Simulation summary

Formula	Symmetry	Functional	Incompressibility [GPa]	experiment
Hg4TeSe3	P-43m, No. 215	r2SCAN	47	-
wurtzite AlN	P6_3mc, No. 186	PBEsol	202	bulk modulus 208 GPa (wurtzite, powder, high-pressure XRD)
In5P4As	I-4, No. 82	PET-OMAD-S+D3(BJ) (machine-learned potential)	67	-
Li2VSe2	I222, No. 23	PET-OMat-S (machine-learned potential)	28	-